GGA-PBEsol gives AgInTe2 (I-42d) a cell volume per atom of 33.0 Å³ per atom. Measurements on it find a volume of 33.02 Å³/atom (diffraction).

rev-vdW-DF2 gives rhombohedral NbS₂H (#160) a minimum optical phonon frequency ω_min at the Γ point (imaginary modes negative) of 249.0 1/cm.

r²SCAN gives rhombohedral intermetallic La₂PtAu (#160) a ρλ perpendicular to the c-axis of 22.28 10⁻¹⁶ Ω m² and a c-axis resistivity–mean free path product of 31.82 10⁻¹⁶ Ω m².

HSE predicts that rhombohedral LiFeZrSnO₆ (#146) (remark: not the ground state) has a maximum zone-centre phonon frequency ω_max of the modelled cell of 685.6 1/cm, a largest atomic spin magnetic moment of 4.189 μ_B and a ΔE_mix vs. R3 LiFeSn₂O₆ and R3 LiFeZr₂O₆ of 21.00 meV per atom.

r²SCAN predicts that orthorhombic tantalum niobium silicide (Ta₂NbSi) (#40) ((010)-plane biaxial strain: -1%) has a cell volume per atom of 16.4 Å³ per atom.

r²SCAN predicts that omega-niobium metal (ε_[1-100] = +1.5%, uniaxial) has an average transverse strain of -0.452 %.

HSE gives ScMgAl (Imma) a minimum optical phonon frequency ω_min at the Γ point (imaginary modes negative) of 115.9 1/cm.

LDA gives monoclinic ordered SnS₀.₅Se₁.₅ (#5) (remark: doubtful: it relaxed to a cell whose proportions differ from the given one's by over 8%) a cell volume per atom of 27.8 Å³ per atom.

r²SCAN gives trigonal intermetallic Ti₂MoRu₉ (#164) a cell volume per atom of 14.0 Å³ per atom.

GGA-PBEsol gives tetragonal platinum nickel silicide (PtNi₂Si₃) (#123) a bulk modulus B of 195 GPa.

GGA-PBEsol predicts that tetragonal intermetallic ScPt₆Al (#123) has a cell volume per atom of 15.0 Å³ per atom.

HSE predicts that tetragonal ordered Mg₀.₅Cd₀.₂₅Hg₀.₂₅Se (#82) has a computed electronic band gap of 2.04 eV.

GW (G0W0 from HSE06) predicts that tetragonal lithium aluminum selenide (LiAlSe₂) (#122) has a computed minimum direct band gap of 4.763 eV. As measured, LiAlSe2 (Pna21) has a band gap of 3.6 eV (powder, optical band gap).

GGA-PBEsol gives tetragonal intermetallic ScNiGa₅ (#123) a cell volume per atom of 15.7 Å³ per atom.

GGA-PBEsol predicts that tetragonal intermetallic Zr₄AuZn₃ (#123) (remark: without LO-TO splitting) has a highest-frequency Γ mode without LO–TO splitting of 189 1/cm.

PET-OMat-S+D3(BJ) (machine-learned potential) predicts that trigonal hafnium tin sulfide (HfSnS₄) (#156) (ε_[1-100] = +3%, uniaxial) has a strain energy of 7.691 meV per atom and an axial stress under uniaxial loading (tensile positive) of 3.615 GPa.

GGA-PBEsol gives WPt3 (P63/mmc) (remark: without LO-TO splitting) a highest-frequency Γ mode without LO–TO splitting of 195 1/cm.

r²SCAN predicts that tetragonal barium palladium zinc silicide (BaPdZn₂Si) (#107) has a lattice constant a of 4.403 Å, a c of 10.64 Å, a mass density of 6.481 g/cm^3, an average nearest-neighbor distance of 2.696 Å, a d_min(Zn–first shell) of 2.559 Å and a longest Zn bond length in the first coordination shell of 2.666 Å.

PBE0-1/3 gives tetragonal ordered Cd₀.₅Zn₀.₅SnAs₂ (#82) (at p = 4.5 GPa) a computed electronic band gap of 1.94 eV.

r²SCAN predicts that tetragonal barium cadmium titanium selenide (BaCdTiSe₄) (#125) (keeping the BaZnTiSe₄ lattice) has an average nearest-neighbor distance of 2.566 Å and an avg. NN distance at the Cd site (4 neighbors) of 2.593 Å.

HSE gives tetragonal ordered Ga₀.₈Al₀.₂As (#82) a computed minimum direct band gap of 1.668 eV. Experimentally, Ga0.8Al0.2As (alloy, F-43m) has a band gap of 1.7 eV (film, host layers of quantum well solar cell).

PET-OMAD-S (machine-learned potential) gives RuB (P-6m2) (remark: without LO-TO splitting) a highest-frequency Γ mode without LO–TO splitting of 574 1/cm.

r²SCAN predicts that tetragonal intermetallic TaRhNiLi (#119) (remark: without LO-TO splitting) has a highest-frequency Γ mode without LO–TO splitting of 487 1/cm.

optB88-vdW+U+SOC predicts that rhombohedral calcium manganese fluoride (CaMnF₆) (#148) ((0001)-plane biaxial strain: +1.5%) has a largest atomic spin magnetic moment of 2.849 μ_B and a maximum magnitude of the site-projected orbital moment of 0.024 μ_B.